Simulation summary

Calculations on Ge3Si6C (space group Cm) (-1.5% axial strain in the [001] direction) with GFN1-xTB (tight binding) yield a volume per atom of 20 Å³/atom.
With r²SCAN, we obtain for HfZr2SnC4 (space group P3m1) a volume per atom of 16 Å³/atom.
With r²SCAN, we obtain for tetragonal SrTiO3 (space group I4/mcm) a volume per atom of 12 Å³/atom. Measurements on it find a volume of 11.84 Å³/atom (diffraction).
With r²SCAN, we obtain for ZnO (space group F-43m) a volume per atom of 12 Å³/atom. As measured, ZnO (P63mc) has a volume of 11.90 Å³/atom (298 K, diffraction).
With GFN1-xTB (tight binding), we obtain for InAl2PAs2 (space group I-4m2) (under 1 GPa) a volume per atom of 23 Å³/atom.
Calculations on La2C2P4ClF (space group Pm) with r²SCAN yield a volume per atom of 22 Å³/atom.
With r²SCAN+SOC, we obtain for ordered WSi0.75Ge1.25 (space group Imm2) (under 10 GPa) a volume per atom of 14 Å³/atom.
With r²SCAN+D3(BJ)-ATM, we obtain for ordered In0.8Ga0.2P0.8As0.2 (space group I-4m2) a volume per atom of 25 Å³/atom.
Calculations on LaPdSiN (space group P4/nmm) with PET-OMat-S (machine-learned potential) yield a volume per atom of 17 Å³/atom.
With r²SCAN, we obtain for W10CuAg (space group Immm) a volume per atom of 16 Å³/atom.
With AM05, we obtain for ordered Mg0.75Zn0.25Ge2 (space group R-3m) a volume per atom of 20 Å³/atom.
With vdW-DF3-opt2, we obtain for TiZrSb (space group I4mm) a volume per atom of 20 Å³/atom.